With r2SCAN+U, we obtain for tetragonal V₂Cs₇F₁₁ [I4/mmm] a density of 4.77 g/cc and an energy above the lowest-energy combination of other phases of 1 meV/atom.
With DFT-r2SCAN, we obtain for monoclinic CuBS₂ [P2₁/c] a net spin moment of 0.0 μB/atom.
With DFT-HSE06, we obtain for Y2HfO5 [C2/m] a net spin moment of 0.0 μB/atom.
With DFT-HSE06, we obtain for tetragonal PbKCs₂F₅ [I4mm] a calculated lowest direct bandgap of 6.03 eV.
With DFT-r2SCAN, we obtain for orthorhombic Al₃Ni₃Th₂Y [Amm2] (spin-restricted) a formation energy of -0.6 eV per atom.
Calculations on cubic WO₃ [I23] with r2SCAN+rVV10 yield a net spin moment of 0.0 μB/atom.
With DFT-PBE, we obtain for CeRhAs [Pnma] a formation energy of -1.1 eV per atom.
Calculations on orthorhombic ZnK₂S₂ [Ibam] with an optimally tuned hybrid with spin-orbit coupling yield a calculated energy gap of 4.9 eV. Experiment gives it a band gap of 3.9 eV (powder, diffuse reflectance).
With DFT-r2SCAN, we obtain for tetragonal ordered Na₀.₅Li₀.₅F [I4₁/amd] a net spin moment of 0.0 μB/atom.
Calculations on monoclinic Ga₃Ag₂Cl₁₃ [Cm] with r2SCAN+rVV10 yield an energy of the lowest non-ferromagnetic order relative to the ferromagnetic state of -2 meV per magnetic atom.
With r2SCAN+rVV10, we obtain for Ag3Au2SbTe4 [Cmc21] a volume of 27 A^3/atom.
With DFT-r2SCAN, we obtain for tetragonal Re₂ThLi₂O₇ [I4/mmm] a net spin moment of 0.0 μB/atom.
Calculations on rhombohedral GaMg₂B₂ [R-3m] with DFT-r2SCAN yield a G-modulus of 67 GPa and a Young's modulus E of 163 GPa.
With DFT-HSE06, we obtain for SmMnO3 [P63cm] (remark: 4f moments left out) a maximum on-site magnetic moment of 3.24 μB, a magnetisation μ0M of 0.24 T and an energy of the lowest non-ferromagnetic order relative to the ferromagnetic state of -28 meV per magnetic atom.
Calculations on Li5GeN3 [Imm2] with DFT-PBEsol yield a volume of 9 A^3/atom.
Calculations on monoclinic Li₅HF₆ [C2] with DFT-HSE06 yield a formation energy of -2.8 eV per atom.
With DFT-r2SCAN, we obtain for cubic Sn₃Ru₄Gd [Im-3m] a volume of 17 A^3/atom.
Calculations on BeGa2SiP4 [I-42m] with r2SCAN+rVV10 yield a net spin moment of 0.0 μB/atom.
Calculations on Ba2Cu2ThSe5 [C2/m] with r2SCAN+rVV10 yield a net spin moment of 0.0 μB/atom.
Calculations on monoclinic La₂BrCl₂ [C2/m] with HSEsol yield a calculated energy gap of 0.8 eV.
Calculations on trigonal Zn₂SrSbAs [P3m1] with DFT-r2SCAN yield a net spin moment of 0.0 μB/atom.
With DFT-r2SCAN, we obtain for tetragonal NiAgK₃O₃ [I4mm] a density of 3.42 g/cc, an energy above the lowest-energy combination of other phases of 93 meV/atom and a cohesive energy of 3.41 eV per atom.
With DFT-r2SCAN, we obtain for tetragonal PdLi₂Br₄ [I4/m] a volume of 26 A^3/atom.
With r2SCAN+U, we obtain for orthorhombic CoO₂H [Pnma] (spin-restricted) a volume of 7 A^3/atom. Experimentally, CoO2H (P63/mmc) has a volume of 7.77 Å³/atom (diffraction).
With r2SCAN+rVV10, we obtain for TlBiSe2 [R-3m] a formation energy of -0.5 eV per atom.
Calculations on trigonal Ni₆Co₂Hf₆Sc₃ [P-31m] with DFT-r2SCAN yield a calculated energy gap of 0.0 eV.
Calculations on tetragonal Ti₄SiTe₂ [I4/mcm] with DFT-PBE yield a net spin moment of 0.0 μB/atom.
Calculations on trigonal Ba₃C₂Te₂ [P-3m1] with DFT-HSE06 yield a calculated energy gap of 2.5 eV.
Calculations on rhombohedral YOF with G0W0@r2SCAN, before the exciton yield a calculated G0W0 band gap without excitonic effects of 7.61 eV.
With r2SCAN+rVV10, we obtain for tetragonal Mn₂TiK₄As₄ [P-42c] a maximum on-site magnetic moment of 4.17 μB, a magnetisation μ0M of 0.00 T and an energy of the lowest non-ferromagnetic order relative to the ferromagnetic state of -174 meV per magnetic atom.
Calculations on tetragonal Cr₂KF₆ [I-4m2] with r2SCAN+U+rVV10 yield a calculated energy gap of 1.0 eV.
Calculations on tetragonal Os₃Ce₂CaSi₃ [P4/nmm] with DFT-r2SCAN yield a net spin moment of 0.3 μB/atom.